Computed values

| compound | symmetry | case | measured | functional | EB of the lowest-lying direct exciton [eV] | lowest bright exciton energy [eV] | RI at 589 nm (incl. excitons) |
|---|---|---|---|---|---|---|---|
| orthorhombic sulphur dioxide | Aea2, #41 | P = 2 GPa | SO2 (Aea2): refractive index 1.48 (film, at 670 nm, 85 K, two-angle laser interferometry) | G0W0+BSE | 3.279 | 3.624 | 1.636 |